Simulation summary

crystal  symmetry  system  measured  theory  result
Sc4Fe4Ge7  I4/mmm  -  -  r²SCAN  calculated density 6.42 g/cm3; decomposition energy (negative if stable) -1 meV atom⁻¹; cohesion energy 4.65 eV/atom; DOS at the Fermi level 0.59 per eV per atom
t-Na3PS4  -  -  band gap 4.05 eV (powder, UV-vis diffuse reflectance)  HSE  calculated band gap E_g 3.32 eV
AgAsO2  C2  -  -  r²SCAN  net magnetic moment μ 0.00 μB per atom
VMn2B4  Immm  -  -  r²SCAN  B_0 256 GPa
MnNi3Ga  Immm  -  -  r²SCAN  net magnetic moment μ 0.96 μB per atom
β-LiGaO2  -  -  -  r²SCAN  net magnetic moment μ 0.00 μB per atom
ScZrFe4  F-43m  transition: Curie  -  r2SCAN linear response, Monte Carlo  T_C (linear response) 1359 K
ordered Mg0.75Zn0.25O  Pm-3m  -  -  r²SCAN  net magnetic moment μ 0.00 μB per atom
pyrochlore Dy2V2O7  -  -  -  r²SCAN  modulus of rigidity 97 GPa; modulus of elasticity 254 GPa
Na2GaH5  C2/c  -  -  HSE  calculated minimum direct energy gap 2.81 eV
CaC5H2O4N2·H2O  P21/c  -  -  HSE  calculated band gap E_g 3.90 eV
Bi3Ru3O11  Pn-3  -  -  r2SCAN+DMFT at 600 K, paramagnetic  correlation-induced mass enhancement calculated with DMFT 1.50; largest equal-time local moment along one axis in DMFT 1.63 μ_B; largest screened local moment along one axis from paramagnetic DMFT 0.43 μ_B; DMFT-calculated electronic gap of the paramagnet 0.0 eV